formula; symmetry; observed; method; remark; result
MgAl₂TiO₆; R3, no. 146; -; r²SCAN; -; "band gap pressure coefficient 8.8 meV/GPa; calculated ∂Eg/∂(ln V) -1.91 eV; calculated volume deformation potential of the minimum direct band gap -1.89 eV; hydrostatic bulk modulus 217 GPa"
CsO₃; P2₁/c, no. 14; -; r²SCAN; -; "band gap pressure coefficient 0.0 meV/GPa; calculated ∂Eg/∂(ln V) 0.00 eV; calculated volume deformation potential of the minimum direct band gap -0.08 eV; volume dependence of the magnetic moment, ∂ln m/∂ln V 0.07; hydrostatic bulk modulus 15.2 GPa"
YScN₂; R-3m, no. 166; -; r²SCAN; -; "band gap pressure coefficient -10.0 meV/GPa; calculated ∂Eg/∂(ln V) 1.86 eV; calculated volume deformation potential of the minimum direct band gap 2.26 eV; hydrostatic bulk modulus 187 GPa"
MgGaAlTe₂Se₂; P1, no. 1; -; r²SCAN+rVV10; -; "band gap pressure coefficient -48.2 meV/GPa; calculated ∂Eg/∂(ln V) 1.68 eV; hydrostatic bulk modulus 34.9 GPa"
kieserite-type NiSeO₄·H₂O; -; -; r²SCAN+U; -; "band gap pressure coefficient 14.7 meV/GPa; calculated ∂Eg/∂(ln V) -0.82 eV; calculated volume deformation potential of the minimum direct band gap -1.41 eV; volume dependence of the magnetic moment, ∂ln m/∂ln V 0.00; hydrostatic bulk modulus 56.1 GPa"
TmBi2O4Cl; P4/mmm; -; r²SCAN; 4f levels left out; "band gap pressure coefficient -19.3 meV/GPa; calculated ∂Eg/∂(ln V) 1.39 eV; calculated volume deformation potential of the minimum direct band gap 2.11 eV; hydrostatic bulk modulus 71.7 GPa"
Al₄Sb₂O₉; Pbam, no. 55; -; r²SCAN; -; "band gap pressure coefficient -22.6 meV/GPa; calculated ∂Eg/∂(ln V) 2.81 eV; calculated volume deformation potential of the minimum direct band gap 3.68 eV; hydrostatic bulk modulus 124 GPa"
MoN₂F₅; Immm, no. 71; -; r²SCAN+U+rVV10; -; "band gap pressure coefficient -80.8 meV/GPa; calculated ∂Eg/∂(ln V) 0.79 eV; calculated volume deformation potential of the minimum direct band gap 0.08 eV; volume dependence of the magnetic moment, ∂ln m/∂ln V 0.02; hydrostatic bulk modulus 9.8 GPa"
FeVO₄; Cmcm, no. 63; FeVO4 (P2/c): bulk modulus = 174 GPa (high-pressure powder XRD); r²SCAN+U; -; "band gap pressure coefficient -2.8 meV/GPa; calculated ∂Eg/∂(ln V) 0.27 eV; calculated volume deformation potential of the minimum direct band gap 0.27 eV; volume dependence of the magnetic moment, ∂ln m/∂ln V 0.07; hydrostatic bulk modulus 94.8 GPa"
YZnF₅; C2/c, no. 15; -; r²SCAN; -; "band gap pressure coefficient 7.9 meV/GPa; calculated ∂Eg/∂(ln V) -0.76 eV; calculated volume deformation potential of the minimum direct band gap -0.77 eV; hydrostatic bulk modulus 96.2 GPa"
Cs4PbCl6; R-3c; bulk modulus = 13.2 GPa (trigonal phase I, single crystal, 300 K, high-pressure single-crystal X-ray diffraction); r²SCAN+rVV10; -; "band gap pressure coefficient -64.3 meV/GPa; calculated ∂Eg/∂(ln V) 1.05 eV; calculated volume deformation potential of the minimum direct band gap 0.96 eV; hydrostatic bulk modulus 16.3 GPa"
Mg(HSeO3)2; P21/c; -; r²SCAN; -; "band gap pressure coefficient -32.5 meV/GPa; calculated ∂Eg/∂(ln V) 1.35 eV; calculated volume deformation potential of the minimum direct band gap 1.40 eV; hydrostatic bulk modulus 41.6 GPa"
AgInGeSe4; I-4; -; r²SCAN+rVV10; -; "band gap pressure coefficient -33.9 meV/GPa; calculated ∂Eg/∂(ln V) 1.09 eV; calculated volume deformation potential of the minimum direct band gap 1.09 eV; hydrostatic bulk modulus 32.0 GPa"
LaCoS3; Pnma; -; r²SCAN; -; "band gap pressure coefficient -8.4 meV/GPa; calculated ∂Eg/∂(ln V) 0.81 eV; calculated volume deformation potential of the minimum direct band gap 0.70 eV; hydrostatic bulk modulus 97.2 GPa"
Ba₂MgIrO₆; Fm-3m, no. 225; -; r²SCAN; -; "band gap pressure coefficient -10.9 meV/GPa; calculated ∂Eg/∂(ln V) 1.45 eV; calculated volume deformation potential of the minimum direct band gap 1.34 eV; volume dependence of the magnetic moment, ∂ln m/∂ln V 0.20; hydrostatic bulk modulus 134 GPa"
Sr₆SnO₈; Fm-3m, no. 225; -; r²SCAN; -; "band gap pressure coefficient 39.8 meV/GPa; calculated ∂Eg/∂(ln V) -3.68 eV; calculated volume deformation potential of the minimum direct band gap -3.41 eV; hydrostatic bulk modulus 92.4 GPa"